Q: What does PBEsol give for monoclinic ZrO2 (P21/c)?
A: The ΔE relative to Pca21 is -17.37 meV per atom.

Task: estimate the PBE result for orthorhombic N2SiZn (Pna21).
Answer: theoretical band-gap energy 3.57 eV

Task: estimate the r2SCAN result for orthorhombic HfO8Ti2W (Imm2) (-2.4% uniaxial strain along [010]).
Answer: theoretical band-gap energy 0.00 eV

Task: estimate the HSE06@PBE result for rhombohedral ordered In0.5Ga0.5Se (R3m) (on the lattice of InGaS2).
Answer: theoretical band-gap energy 1.29 eV

Q: What does PBE give for tetragonal Ba2HgMnS4 (P4/mmm) (+1.5% shear strain between [100] and [001])?
A: The magnetic moment is 0.53 μB/atom.

In the lab, Hf (P63/mmc) shows a volume of 22.35 Å³/atom (diffraction).
Task: estimate the LDA result for alpha-Hf.
Answer: atomic volume 20.9 Å3/atom

Task: estimate the PBE result for Nb4TiN5 (I4/mmm) (-0.5% biaxial strain in the (100) plane) (remark: doubtful).
Answer: D(E) averaged from about 0.2 eV below to about 0.2 eV above EF 0.453 states/eV per atom

Q: What does LDA give for rhombohedral CK4SeZn (R3m) (remark: doubtful: the gap is so narrow that the bands may be crossed or inverted)?
A: The theoretical direct gap Eg,dir is 0.307 eV.

Task: estimate the PBE result for rhombohedral ordered In0.4Al0.6Bi (R3m).
Answer: mass density 6.291 g/cm^3, ⟨dNN⟩ 2.815 Å, a-axis length 4.662 Å, unit-cell edge length c 57.03 Å and mean bond length between the Bi site and its 4 nearest neighbours 2.855 Å

As measured, Ga2O3 (C2/m) has a volume of 10.44 Å³/atom (273 K, diffraction).
Task: estimate the PBEsol result for α-Ga2O3 (R-3c).
Answer: atomic volume 9.7 Å3/atom

Q: What does HSE06 give for a 2D sheet of AsSSbTe2?
A: The theoretical band-gap energy is 1.30 eV.

Task: estimate the PET-MAD-S 1.6 (machine-learned potential) result for rhombohedral HfSSe (R3m) (+2% uniaxial strain along [1-100], other dimensions held).
Answer: strain energy 2.438 meV per atom and uniaxial normal stress (compression negative) 1.625 GPa

Q: What does WC give for orthorhombic As3GaIn3P (Pmm2)?
A: The formation energy per atom is -0.21 eV per atom.

Q: What does PBEsol give for Li4SiGeO6 (Cm) (-2.4% uniaxial strain along [001])?
A: The distance from Si to its farthest first-shell neighbor is 1.698 Å and the mean ε_trans is 0.697 %.

Experiment gives CsF (rocksalt, Fm-3m) at ambient pressure a band gap of 9.9 eV.
Q: What does WC give for rock-salt CsF (Fm-3m) (at 2 GPa)?
A: The theoretical band-gap energy is 5.58 eV.

Task: estimate the PBE result for cubic BaNbO6PbZr (F-43m) (remark: doubtful: it includes the strain energy of another functional's geometry).
Answer: formation energy per atom -2.60 eV per atom

Task: estimate the PBEsol result for orthorhombic In3PSb2 (Imm2) (+0.75% uniaxial strain along [100]).
Answer: strain energy 0.343 meV per atom and uniaxial normal stress (compression negative) 0.472 GPa

Task: estimate the LAK result for α-quartz GeO2 (+3% biaxial strain in the (0001) plane, other dimensions held).
Answer: effective mass of electrons 0.40 m_e

Q: What does PBE+D3(BJ) give for WS2 (P63/mmc) (-1.2% biaxial strain in the (0001) plane)?
A: The lowest ω_opt(Γ) (< 0 if imaginary) is 30.63 cm-1.

Task: estimate the PBE result for PbGe (F-43m).
Answer: mass density 6.939 g/cm^3, ⟨dNN⟩ 2.791 Å, a-axis length 6.446 Å and mean bond length between the Ge site and its 4 nearest neighbours 2.791 Å

Q: What does rev-vdW-DF2 give for trigonal ordered WSe1.5Te0.5 (P3m1)?
A: The hole effective mass mh* harmonically averaged over directions is 1.054 m_e.

In the lab, GaP (F-43m) shows a smallest direct gap of 2.78 eV (E0 end point of the alloy series).
Q: What does PBE0 give for 3C-GaP?
A: The theoretical direct gap Eg,dir is 3.355 eV.

Q: What does PBE give for wurtzite AlN (+2.4% uniaxial strain along [11-20])?
A: The strain energy is 5.751 meV per atom and the uniaxial normal stress (compression negative) is 7.218 GPa.

Task: estimate the PBEsol result for a 2D sheet of Br6FeRu (-0.8% biaxial strain in its plane) (remark: doubtful).
Answer: WF 5.71 eV

Q: What does PBEsol give for CuAu-ordered GaP0.5As0.5 (-2% biaxial strain in the (001) plane) (remark: without LO-TO splitting)?
A: The highest optical phonon frequency at Γ is 354 cm-1.

Task: estimate the PBE result for Ba2SI2 (Ibam).
Answer: distance from Ba to its farthest first-shell neighbor 2.992 Å

Task: estimate the LDA result for 4H-Ge (P63/mmc) (+2.25% biaxial strain in the (0001) plane, other dimensions held).
Answer: strain energy 11.78 meV per atom and mean in-plane stress σ∥ (positive = tensile) 3.504 GPa

Q: What does LDA give for PbZrO3 (P4mm)?
A: The theoretical direct gap Eg,dir is 2.580 eV.

Q: What does r2SCAN give for a 2D sheet of Se2Ti (-3% biaxial strain in its plane)?
A: The WF is 5.39 eV.

Q: What does r2SCAN+D3(BJ) give for monoclinic Br3NbO (C2/m) (on the lattice of PaOBr3)?
A: The theoretical band-gap energy is 1.78 eV.

Task: estimate the PBE+D3(BJ) result for hexagonal Bi2I2SbV (P-6m2) (on the lattice of SbTaBi2I2).
Answer: D(E) averaged from about 0.2 eV below to about 0.2 eV above EF 0.844 states/eV per atom, spin polarization near EF 3.61 % and largest atomic spin magnetic moment 1.934 μB

When GePd (Pnma) is measured, a = 5.782, b = 3.481, c = 6.259 Å (diffraction, on the paper's own axes).
Q: What does r2SCAN give for MnP-type GePd?
A: The a-axis length is 5.798 Å, the b is 3.545 Å, the unit-cell edge length c is 6.285 Å, the mass density is 9.207 g/cm^3 and the ⟨dNN⟩ is 2.496 Å.